Simulation summary

WRu2Al (Fm-3m) by PBE -> average volume per atom 14.5 A^3/atom
tetragonal YC2 (I4/mmm), at 12 GPa by PBEsol -> average volume per atom 12.4 A^3/atom [measured: YC2 (I4/mmm) at ambient pressure: volume = 13.95 Å³/atom (diffraction)]
zinc-blende GaSb (F-43m), -1% biaxial strain in the (001) plane by PET-MAD-S 1.6 (machine-learned potential) -> average volume per atom 28.6 A^3/atom
B3 zinc oxide by PBEsol -> average volume per atom 11.8 A^3/atom [measured: ZnO (P63mc): volume = 11.90 Å³/atom (293 K, diffraction)]
orthorhombic Nb-Re compound NbRe (#67) by r2SCAN -> average volume per atom 16.2 A^3/atom
rock-salt titanium nitride by r2SCAN -> average volume per atom 9.5 A^3/atom [measured: volume = 9.51 Å³/atom (diffraction)]
tetragonal ordered AlAs$_{0.25}$Sb$_{0.75}$ (#115) by PET-MAD-S 1.6 (machine-learned potential) -> average volume per atom 27.8 A^3/atom
tetragonal NiSi$_3$P$_4$ (#121), biaxially strained by -4.5% in the (001) plane by LDA -> average volume per atom 16.0 A^3/atom [measured: unstrained NiSi3P4 (I-42m): volume = 17.22 Å³/atom (diffraction)]
A15 Nb$_3$Sb by rev-vdW-DF2 -> average volume per atom 18.3 A^3/atom [measured: volume = 18.24 Å³/atom (diffraction)]
cubic Y-Hg compound YHg (#221) by PBEsol (remark: doubtful) -> average volume per atom 24.6 A^3/atom [measured: volume = 24.96 Å³/atom (diffraction)]
rock-salt hafnium nitride, 5 GPa by PBE -> average volume per atom 11.3 A^3/atom [measured: HfN (Fm-3m) at ambient pressure: volume = 11.53 Å³/atom (diffraction)]
NbWMo2 (Cmmm) by PBE -> average volume per atom 16.4 A^3/atom
sudburyite (palladium antimonide) (#194), biaxially strained by +1% in the (0001) plane by PET-OMAD-S (machine-learned potential) -> average volume per atom 20.4 A^3/atom [measured: unstrained PdSb (P63/mmc): volume = 20.10 Å³/atom (diffraction)]
CaZn5 (P6/mmm) by r2SCAN -> average volume per atom 17.0 A^3/atom
SrAl2Ga2 (P-3m1) by PBEsol -> average volume per atom 23.5 A^3/atom
rock-salt lead selenide (#225) by PBEsol -> average volume per atom 28.3 A^3/atom [measured: volume = 28.71 Å³/atom (diffraction)]
CdAlGaS4 (I-4) by PET-OMAD-S (machine-learned potential) -> average volume per atom 22.1 A^3/atom
CrB-type nickel monoboride, 12 GPa by LDA -> average volume per atom 7.4 A^3/atom [measured: NiB (Cmcm) at ambient pressure: volume = 8.02 Å³/atom (diffraction)]
rhombohedral titanium vanadium boride TiV$_2$B$_6$ (#166) by PBEsol -> average volume per atom 7.9 A^3/atom
cubic Ag-Cd compound AgCd (#221), 1.5 GPa by PBEsol -> average volume per atom 17.8 A^3/atom [measured: AgCd (Pm-3m) at ambient pressure: volume = 18.46 Å³/atom (diffraction)]
NaBiSe2 (R-3m) by LDA -> average volume per atom 25.4 A^3/atom
cubic zinc telluride (ZnTe) (#216), biaxially strained by -1.5% in the (110) plane by PBEsol+D3(BJ) -> average volume per atom 26.3 A^3/atom [measured: unstrained ZnTe (F-43m): volume = 28.22 Å³/atom (diffraction)]
trigonal silver hydride Ag$_2$H (#164) by PBE -> average volume per atom 13.0 A^3/atom
NaCuO2 (C2/m) by PBEsol+U -> average volume per atom 11.2 A^3/atom [measured: volume = 11.45 Å³/atom (diffraction)]
trigonal potassium platinum carbide K$_2$PtC$_2$ (#164) by PBE -> average volume per atom 24.5 A^3/atom
rhombohedral MgSiS$_3$ (#148) by PET-OMAD-S (machine-learned potential) -> average volume per atom 17.6 A^3/atom
rock-salt rubidium hydride (#225) by PBEsol -> average volume per atom 26.0 A^3/atom [measured: volume = 27.35 Å³/atom (298 K, diffraction)]
trigonal titanium niobium germanide TiNbGe (#156) by PBE -> average volume per atom 17.5 A^3/atom
ScC2 (P6/mmm) by PET-OMAD-S (machine-learned potential) (remark: doubtful: it relaxed to a cell whose proportions differ from the given one's by over 8%) -> average volume per atom 8.3 A^3/atom
zinc-blende Si$_{0.5}$Ge$_{0.5}$, biaxially strained by -0.5% in the (001) plane by BLYP -> average volume per atom 22.9 A^3/atom
B1 cadmium oxide, 6 GPa by BLYP -> average volume per atom 13.6 A^3/atom [measured: CdO (Fm-3m) at ambient pressure: volume = 12.94 Å³/atom (diffraction)]
GaAl2P2As (P3m1), +1% biaxial strain in the (0001) plane by LDA -> average volume per atom 21.0 A^3/atom